Formula; Symmetry; Case; Functional; Result; experiment
cubic perovskite potassium chromium trifluoride; -; P = 8 GPa; SevenNet-0 (machine-learned potential); volume 13.4 Å³/atom; KCrF3 (I4/mcm) at ambient pressure: volume = 14.69 Å³/atom (diffraction)
Th3In5; Cmcm, no. 63; -; PBEsol; volume 26.8 Å³/atom; -
rhombohedral BTO; -; -; CHGNet 0.3.0 (machine-learned potential); volume 13.6 Å³/atom; volume = 12.84 Å³/atom (diffraction)
ordered In0.5Ga0.5N; P-4m2, no. 115; -; PET-OMat-S (machine-learned potential); volume 13.8 Å³/atom; -
Li2NbSbO6; R3, no. 146; -; PBE; volume 11.9 Å³/atom; -
Cd3Hg3S5Se; P3m1, no. 156; (0001) biaxial strain, ε = -2%; PET-OMAD-S (machine-learned potential); volume 25.0 Å³/atom; -
LaYSc2O6; P-3m1, no. 164; (10-10) biaxial strain, ε = +2%; PBE; mean electron mass 0.98 m_e; -
MgO; Fm-3m; -; PBE+D3(BJ); volume 9.3 Å³/atom; volume = 9.35 Å³/atom (300 K, diffraction)
ZnO; P42/mnm; +1% biaxial strain in the (001) plane; HSE06@PBE; computed smallest direct gap 2.527 eV; unstrained ZnO (P63mc): band gap = 3.34 eV
Y2InN3; P-3m1, no. 164; P = 10 GPa; PBEsol; "shear modulus (Hill average) 115.8 GPa; Young's modulus (Hill average) 294.4 GPa; elastic constant C11 388.9 GPa; elastic constant C12 136.1 GPa; elastic constant C13 132.9 GPa"; -
Ta3VO10; Pm, no. 6; P = 8 GPa; HSE06; computed band gap 1.88 eV; -
CdZnSeTe; Pmm2, no. 25; -; LDA; volume 27.1 Å³/atom; -